[r²SCAN, at 0 K, by one route] AcN (space group P63mc, hexagonal): Psp = 60.1 μC cm⁻²
[r2SCAN] Ti3WC4 (space group P63/mmc): B0 = 297 GPa
[r2SCAN] Ag3In2O4 (space group P-3m1, trigonal): computed Eg = 0.00 eV
[r2SCAN] Cd2B9N9 (space group P2/m, monoclinic), wavelength: 633, thickness: 10: color coordinate a* = -15, yellowness (b*) = 66, C* value in CIELAB colour space = 67, solar absorptance of a flat surface = 44 %, daylight transmittance at a film thickness of 10 nm = 80 %, width of the photon-energy interval showing hyperbolic behaviour = 1.84 eV
[r2SCAN] CaPdO3 (space group Cmcm, orthorhombic): average volume per atom = 11.2 Å³ per atom
[PBEsol] SrCu2Ga (space group R-3m): average volume per atom = 20.2 Å³ per atom [observed: volume = 20.96 Å³/atom (diffraction)]
[r2SCAN] LiLuF4 (space group Pbcn, orthorhombic): magnetic moment per atom = 0.00 Bohr magnetons per atom
[r2SCAN] CuAg2Ge2Si3P6(001) surface (space group I-42m, tetragonal) (remark: may be polar): surface energy γ = 1.02 J/m²
[r²SCAN+rVV10] Y2Be3B6O15 (space group Cc, monoclinic): magnetic moment per atom = 0.00 Bohr magnetons per atom
[r²SCAN+rVV10] ScIn5Se3S6 (space group P63cm, hexagonal): average volume per atom = 23.4 Å³ per atom
[r2SCAN] Os3Al2Ge3(110) surface (space group P-4n2, tetragonal) (remark: may be polar): surface energy γ = 2.16 J/m²
[r2SCAN] Ni2Te (space group Pnma): average volume per atom = 15.1 Å³ per atom
[r²SCAN+rVV10] AcZnIn (space group P63mc, hexagonal): magnetic moment per atom = 0.00 Bohr magnetons per atom
[PBEsol] FeCoAlSi (space group F-43m, cubic): average volume per atom = 10.6 Å³ per atom
[r²SCANh] Ti7SiO16 (space group R32, rhombohedral): ε∞ = 6.28, minimum optical phonon frequency at q = 0 = 78 cm-1, ω_max(Γ) with LO–TO splitting = 832 cm-1
[PBEsol] Y2Mn2Co15 (space group R-3m, rhombohedral): electron-phonon resistivity at 300 K along the direction of highest conductivity = 25.01 micro-ohm cm, average transport spin polarization P (phonon scattering only) = 89 %, absolute value of the average spin polarisation of the phonon-limited current = 89 %, largest phonon-limited transport spin polarisation along any direction = 90 %
[r²SCAN+rVV10] NaAlTe2 (space group Ibam, orthorhombic): calculated density = 4.42 g/cm³, energy relative to competing phases = -5 meV/atom, cohesive energy = 3.28 eV atom⁻¹
[r²SCAN, with independent particles] Ta3Ru (space group Fm-3m, cubic): film extinction coefficient at 193 nm = 2.86, refractive index n of the film at 193 nm = 1.62, film thickness required to reach an optical density of 3 at 193 nm = 37 nm
[r²SCAN+U] SrLaMoTcO6 (space group P21, monoclinic): average volume per atom = 12.9 Å³ per atom
[ensemble Monte Carlo (on r²SCAN's valleys corrected by HSE06)] Li3MgGeP3 (space group Cm, monoclinic), bands: hse06, direction: fastest, kelvin: 300, field: 100, length: 50 (remark: with couplings borrowed from higher states): electron drift velocity vd at E = 100 kV/cm = 1.86 10⁷ cm/s, ensemble-averaged electron energy at a field strength of 100 kV/cm = 0.180 eV, transient electron drift velocity averaged over the initial 50 nm at 100 kV/cm = 1.85 10⁷ cm/s, electron drift mobility in the field direction from Monte Carlo simulation = 450 cm2/V·s
[r2SCAN] KHg2AlTe4(10-12) surface (space group P3121, trigonal): surface energy γ = 0.21 J/m²
[r²SCAN with independent particles and HSE06's gap, at 589 nm] Sc2WO6 (space group P2/c, monoclinic), gap: HSE06, wavelength: 589, thickness: 500: refractive index n at 589 nm (below the direct band gap) = 2.28, birefringence Δn at 589 nm for a photon energy below the direct gap = 0.104
[r2SCAN] Gd2Mn2Ni5Cu3(001) surface (space group P2/m, monoclinic): surface energy γ = 1.74 J/m²
[r2SCAN] LiBr (space group P63/mmc), (11-20) surface: surface energy γ = 0.25 J/m²
[r²SCAN+U] LaTiRuO6 (space group P6322, hexagonal): calculated density = 5.34 g/cm³, energy relative to competing phases = -16 meV/atom
[r2SCAN] HfSnS3(0001) surface (space group R-3, rhombohedral): surface energy γ = 0.06 J/m²
[an independent-particle absorption spectrum (r²SCAN, shifted to HSE06's gap)] ThSiO4 (space group I41/a, tetragonal), gap: HSE06, wavelength: 589, thickness: 500: computed blueshift of the optical absorption onset from the electronic band gap = 0.10 eV, index of refraction n for 589 nm light = 1.90, optical birefringence at 589 nm = 0.017 [observed: ThSiO4 (tetragonal, I41/amd): refractive index = 1.8 (single value listed)]
[HSE06] Al5AsP4 (space group I-4): magnetic moment per atom = 0.00 Bohr magnetons per atom
[Boltzmann equation in r²SCAN, with Cu's mass set to 16] sulvanite-type Cu3TaTe4, temperature: 300, mass of: Cu, mass: 16.0: coherence fraction κC/(κP + κC) at 300 K from r2SCAN BTE calculations with one element's mass modified = 0.45 %, Γ_4ph/Γ_total of heat-carrying phonons at 300 K (r2SCAN, BTE, mass of one element changed) = 13.0 %, mean free path above which phonons carry half of the heat at 300 K (Boltzmann transport equation, r²SCAN, altered mass for one element) = 143.8 nm, lattice thermal conductivity along the a axis at 300 K from the Boltzmann transport equation in r2SCAN with the atomic mass of one element changed = 9.00 W/mK, κl,b (300 K, BTE, r2SCAN, mass substitution on one element) = 9.00 W/mK, c-axis lattice thermal conductivity at 300 K from the Boltzmann transport equation in r2SCAN with the atomic mass of one element altered = 9.00 W/mK
[r2SCAN] NaAlO2 (space group Pbca, orthorhombic): calculated density = 2.84 g/cm³, energy relative to competing phases = 16 meV/atom, cohesive energy = 5.39 eV atom⁻¹ [observed: NaAlO2 (β, Pna21): density = 2.693 g/cm³]
[r2SCAN] BaLaCu2O6(211) surface (space group Fm-3m, cubic): WF = 5.60 eV
[r²SCAN+U] WO2 (space group Fm-3m, cubic): maximum local magnetic moment = 1.14 μ_B, magnetic polarization J = 0.77 T, ferromagnetic stabilization energy relative to the lowest competing magnetic order = 31 meV per magnetic atom